First-principles data

HSE06 hybrid DFT gives cubic rubidium auride (space group Pm3̄m, no. 221) a computed HOMO-LUMO gap of 0.197 eV.
r2SCAN meta-GGA predicts that a neutral native phosphorus interstitial (Pᵢ) in cubic ordered Al₀.₂₅In₀.₇₅P (space group P4̄3m, no. 215) (32-atom cell, from the pure elements) has a formation energy of 3.03 eV.
DFT-LDA gives the rhombohedral VTiCN(112̄0) surface (space group R3m, no. 160) (5.8 Å film) a nearest-neighbor distance averaged over all atoms of 1.937 angstrom, a film thickness t from the outermost nuclear positions of 4.460 angstrom and a minimum atomic pair distance r_min of 1.862 angstrom.
CHGNet 0.3.0 (machine-learned potential) gives the orthorhombic CrVP₂(0 1 0) surface (space group Imm2, no. 44) (7.9 Å film) a surface energy σ of 1.53 J m-2.
DFT (PBEsol) predicts that arsenic replacing tellurium (AsTe) in rhombohedral ordered CdS₀.₆Se₀.₂Te₀.₂ (space group R3m, no. 160) (1 in 4) (remark: doubtful: the moment doesn't fit the electron count, so bands are partly filled on this k-mesh) has a cell spin magnetic moment of 0.561 μ_B and a largest atomic spin magnetic moment of 0.116 μ_B.
DFT (PBEsol) gives the (10-10) surface of hexagonal-diamond Ge (space group P63/mmc) (6.9 Å film, hydrogen-capped) an IP of 4.44 eV.
vdW-DF gives the orthorhombic lanthanum ditelluride(1 0 0) surface (space group Pma2, no. 28) (20.3 Å film) (remark: doubtful: it includes the strain energy of another functional's geometry) a surface energy σ of 0.58 J m-2.
DFT-LDA predicts that a neutral aluminum antisite on the indium site (AlIn) in tetragonal In₂AlAs₃ (space group I4̄m2, no. 119) (30-atom cell, from the pure elements) (remark: doubtful: it includes the strain energy of another functional's geometry) has a formation energy of -0.29 eV.
PET-MAD-S 1.6 (machine-learned potential) gives a neutral germanium antisite on the silicon site (GeSi) (site 6 of 6) in monoclinic Ge₄Si₃ (space group Cm, no. 8) (42-atom cell, Ge-rich) a formation energy of -0.01 eV.
MACE-MPA-0 (machine-learned potential) predicts that the (10-10) surface of wurtzite CdSe (space group P63mc) (11.1 Å film) has a surface energy σ of 0.24 J m-2.
DFT (PBE) gives a slab model of the (110) surface of silicon disulfide (about 10 Å thick) a conduction band minimum below the vacuum level of 4.32 eV.
MACE-MPA-0 (machine-learned potential) predicts that the orthorhombic lead hafnate(0 0 1) surface (space group Pnma, no. 62) (5.8 Å film) (remark: doubtful) has a surface energy σ of 0.63 J m-2.
DFT (PBE) gives orthorhombic Nb₆Si₂CN₃ (space group Amm2, no. 38) a cell volume per atom of 13.2 Å³ per atom.
DFT (PBE) predicts that the (100) surface of RuPtO4 (space group Cmmm) (6.4 Å film) has a net spin moment of 0.16 μB per atom.
rSCAN predicts that the rhombohedral cadmium tin arsenide(112̄0) surface (space group R3̄m, no. 166) (6.0 Å film) has a density of states within about 0.2 eV of the Fermi energy of 0.757 states/eV per atom.
DFT-LDA predicts that the tetragonal NbNiAl₂(1 0 0) surface (space group I4̄m2, no. 119) (5.7 Å film) has an electron work function of 4.08 eV.
DFT (PBEsol) predicts that the (10-10) surface of HfTiN2 (space group P-3m1) (7.9 Å film) has a nearest-neighbor distance averaged over all atoms of 2.120 angstrom, a film thickness t from the outermost nuclear positions of 6.468 angstrom and a minimum atomic pair distance r_min of 2.053 angstrom.
HSE06+D3(BJ) gives a 2D slab of rhombohedral antimony(III) telluride (space group R3̄m, no. 166) (1 layer) a conduction band minimum below the vacuum level of 4.10 eV.
DFT-LDA predicts that the hexagonal LaHg₂(112̄0) surface (space group P6/mmm, no. 191) (12.5 Å film) has a density of states within about 0.2 eV of the Fermi energy of 0.800 states/eV per atom.
MS2 predicts that the cubic cesium hexafluorogermanate(1 1 0) surface (space group Fm3̄m, no. 225) (6.5 Å film) has a conduction band minimum below the vacuum level of 1.64 eV.
PBE+D3(BJ) predicts that monoclinic CdBiO₂Cl (space group P2₁/m, no. 11) has a cell volume per atom of 19.1 Å³ per atom. In experiments on it, the volume is 18.65 Å³/atom (293 K, diffraction).
DFT (PBEsol) predicts that tetragonal ordered Sn₀.₅Ge₀.₅Te (space group P4/mmm, no. 123) has a Hill-averaged shear modulus G_H of 37.53 GPa, an isotropic Young's modulus in the Voigt–Reuss–Hill (VRH) scheme of 90.58 GPa and an energy relative to the composition-weighted average of SnTe and GeTe in their Fm3̄m forms of 34.77 meV atom⁻¹.
MACE-MPA-0 (machine-learned potential) predicts that a neutral aluminum antisite on the cadmium site (AlCd) in spinel cadmium aluminate (28-atom cell, from the pure elements) has a formation energy of -3.13 eV.
DFT-LDA gives the cubic HfPdAl(1 1 0) surface (space group F4̄3m, no. 216) (6.5 Å film) a density of states within about 0.2 eV of the Fermi energy of 1.082 states/eV per atom.
DFT-LDA gives the monoclinic ordered Cs₀.₂K₀.₈(0 1 0) surface (space group C2/m, no. 12) (7.4 Å film) a N(E_F) of 0.777 states/eV per atom.
DFT (PBE) predicts that a neutral W vacancy in MoWO6 (space group P4mm) (32-atom cell) (remark: doubtful) has a cell spin magnetic moment of 3.984 μ_B and a largest atomic spin magnetic moment of 1.745 μ_B.
DFT (PBEsol) predicts that a slab model of the (010) surface of Ga₃Sn (about 8 Å thick (on the ordered crystal's own axes), with Zn for the outermost Sn) has a density of states within about 0.2 eV of the Fermi energy of 0.425 states/eV per atom.
DFT (PBE) predicts that luzonite-type InGa3P4 (space group P-43m) has an energy relative to the composition-weighted average of InP and GaP in their F4̄3m forms of 21.50 meV atom⁻¹.
optB88-vdW gives the (010) surface of Ca2SnGe (space group Amm2) (4.7 Å film) (remark: doubtful: it includes the strain energy of another functional's geometry) a surface energy σ of 1.06 J m-2.
LDA (VWN) gives the cubic CoPd₃(1 1 1) surface (space group Pm3̄m, no. 221) (8.9 Å film) a net spin moment of 0.78 μB per atom.
DFT (PBE) gives Ta substituting for Nb in delta′-NbN (space group P63/mmc) (1 in 18) a lattice parameter along the a axis of 2.982 angstrom, a c-axis lattice parameter of 5.567 angstrom, an average distance from the impurity site to the 6 nearest atoms of 2.200 angstrom and a lattice volume change on a per-atom basis of 0.013 %.
DFT (PBE) predicts that a neutral aluminum vacancy (VAl) (site 2 of 2) in defect chalcopyrite CdAl₂Te₄ (35-atom cell) (remark: doubtful: the moment doesn't fit the electron count, so bands are partly filled on this k-mesh) has a cell spin magnetic moment of 0.747 μ_B and a largest atomic spin magnetic moment of 0.097 μ_B.